DFT results

- SnGe2SiO8 in C2/m, -0.5% biaxial strain in the (001) plane: rigid-ion Morse (force field) average volume per atom 9.7 A^3/atom
- MnTe in P63/mmc, -2% uniaxial strain along [11-20]: HSEsol (remark: not the ground state) highest spin magnetic moment among all atomic sites 4.263 μ_B [observed: MnTe (P63/mmc): ordered moment 4.62 μB (for Mn, at 2 K, by neutron diffraction, on a single crystal)]
- GaTe, freestanding sheet, in-plane strain: +1%, biaxial: LDA electron affinity χ 3.67 eV
- ordered Ge₀.₇₅Si₀.₂₅O₂ in C2, #5, (010) in-plane biaxial strain of +1.6%: PET-MAD-S 1.6+D3(BJ) (machine-learned potential) average volume per atom 14.4 A^3/atom
- PbPtS4 in P-3m1, on the lattice of SnPtS4: PBE+D3(BJ) ⟨dNN⟩ 2.526 Å, average Pb-site bond length (6 nearest neighbors) 2.647 Å
- Rb₂PtH₆ in Fm3̄m, #225, lattice parameters set to Cs₂PtH₆ values: PBEsol (remark: doubtful) shear modulus (VRH average) 5.94 GPa, VRH-averaged elastic modulus E 14.63 GPa, elastic constant C11 18.89 GPa, elastic constant C12 4.19 GPa, elastic constant C44 5.15 GPa, ν (Hill average) 0.232
- CuPt-ordered In₀.₅Ga₀.₅P: MACE-MPA-0 (machine-learned potential) (remark: without LO-TO splitting) highest optical phonon frequency at Γ 341 cm-1 [observed: In0.5Ga0.5P (alloy, F-43m): highest zone-centre phonon 372 cm⁻¹ (infrared transmission)]
- GaAlInB₅N₈ in Pm, #6, ε_biax = -2.25% in the (001) plane, all other strains zero: HSE06@PBE theoretical band gap 4.05 eV
- ordered In₀.₇₅Ga₀.₂₅Se in Cm, #8, +1.2% uniaxial deformation along [010]: PBE+D3(BJ) longest Se–X distance (X = first-shell neighbor) 2.681 Å, ⟨ε⊥⟩ -0.329 %
- HfTaSe₄ in P2/m, #10, (100) in-plane biaxial strain of +2.4%: PBE theoretical band gap 0.00 eV
- ordered AlAs₀.₆₂₅Sb₀.₃₇₅ in Cm, #8: vdW-DF-cx electron effective mass m* 0.11 mₑ
- NaSrHg₂ in Fm3̄m, #225: PBEsol (remark: without LO-TO splitting) highest optical phonon frequency at Γ 147 cm-1
- CaIn₂Se₄ in Aem2, #39: PBE theoretical minimum direct band gap 1.485 eV
- Mn3PtAu2Sb3 in P3m1: LDA (VWN) magnetic moment 1.51 μB/atom
- rhombohedral BaTiO₃, -4.5% uniaxial deformation along [0001]: PBE0 theoretical minimum direct band gap 4.208 eV [observed: unstrained BaTiO3 (tetragonal, P4mm): smallest direct gap 3.05 eV (single crystal, 298 K, from k^2 extrapolation, optical absorption edge)]
- Ga₅YN₆ in Cm, #8: PET-OMat-S (machine-learned potential) lowest optical phonon frequency at Γ (imaginary shown as negative) 94.27 cm-1
- KLaSi₄ in Pmmm, #47, (100) in-plane biaxial strain of +2%: PBE (remark: doubtful) E(ε) − E(0) 4.525 meV atom⁻¹
- Cr3Te4 in C2/m, spins alternating (010) planes: PBEsol average volume per atom 22.1 A^3/atom
- ordered CsSnCl₁.₅Br₁.₅ in Pmm2, #25, (001) in-plane biaxial strain of +1.2%: r²SCAN average volume per atom 38.2 A^3/atom
- ordered Si₀.₅Ge₀.₅ in R3m, #160, (112̄0) in-plane biaxial strain of -0.5%: HSE06 theoretical band gap 0.97 eV [observed: Si0.5Ge0.5 (alloy, amorphous): optical gap 1.45 eV (film, hydrogenated a-Si,Ge:H, about 50 at.% Ge, glow discharge, Tauc plot)]
- InGa2N3 in Cm: PBE theoretical band gap 0.70 eV
- ordered TiPtGe₀.₅Si₀.₅ in Pmn2₁, #31, +0.5% uniaxial deformation along [010]: r²SCAN lattice parameter a 3.827 Å, b-axis lattice constant 6.431 Å, cell parameter along the c axis 7.422 Å, density 10.66 g/cc, ⟨dNN⟩ 2.494 Å, minimum distance from Ti to its nearest neighbors 2.648 Å
- Sr₂TiMnO₆ in P4/mmm, #123, +1.2% uniaxial deformation along [110]: PBEsol (remark: not the ground state; doubtful) D(E) averaged from about 0.2 eV below to about 0.2 eV above EF 0.107 states/eV per atom, spin polarization near the Fermi level 97.06 %
- Ba₂LaRuO₆ in P1̄, #2, +2% uniaxial deformation along [100]: PBEsol lattice parameter a 6.081 Å, b-axis lattice constant 5.964 Å, cell parameter along the c axis 6.036 Å, density 6.618 g/cc, ⟨dNN⟩ 2.148 Å, minimum distance from Ru to its nearest neighbors 1.954 Å